DFT results

YNaO$_{2}$ (C2/m) by SCAN+rVV10 => V/N 13.5 Å³/atom; vs measured: YNaO2 (C2/c): volume = 13.62 Å³/atom (diffraction)
TiPdGe (F-43m) by MS2 => V/N 17.1 Å³/atom; vs measured: TiPdGe (P-62m): volume = 15.52 Å³/atom (293 K, diffraction)
Cd$_{2}$HgSeTe$_{2}$ (P1) by HSE06 => V/N 33.2 Å³/atom
ZrTa$_{2}$C (Cmmm), (001) in-plane biaxial strain of -1% by HISS => V/N 15.9 Å³/atom